DFT results

Within r²SCAN+U, AlTi$_{3}$B$_{6}$O$_{16}$ (Cm) is found to have a cell volume per atom of 8.0 A^3/atom.

Within r2SCAN meta-GGA, Ba$_{2}$Sr$_{3}$P$_{3}$H (C2/m) is found to have a cell volume per atom of 29.0 A^3/atom.

Sc$_{2}$O$_{3}$ (scandium oxide) (C2/m) (non-spin-polarized) was studied in r2SCAN meta-GGA, where its cell volume per atom equals 12.0 A^3/atom. In experiments on Sc2O3 (Ia-3), the volume is 11.96 Å³/atom (diffraction).

Within r²SCAN+U, BeCrO$_{4}$ (beryllium chromate) (I$\bar{4}$) is found to have a cell volume per atom of 14.8 A^3/atom.

Mg2CdAs2 (I41/acd) was studied in r2SCAN meta-GGA, where its cell volume per atom equals 24.3 A^3/atom.

HgTe (mercury telluride) (Pnma) was studied in r²SCAN+rVV10, where its cell volume per atom equals 32.4 A^3/atom. Measurements on HgTe (F-43m) find a volume of 33.50 Å³/atom (diffraction).

Ba3LaZr2Ti2N8 (P4mm) was studied in r²SCAN+rVV10, where its cell volume per atom equals 16.3 A^3/atom.

Within r2SCAN meta-GGA, the gallium titanium oxide Ga$_{4}$TiO$_{8}$ (C2/m) is found to have a cell volume per atom of 11.2 A^3/atom.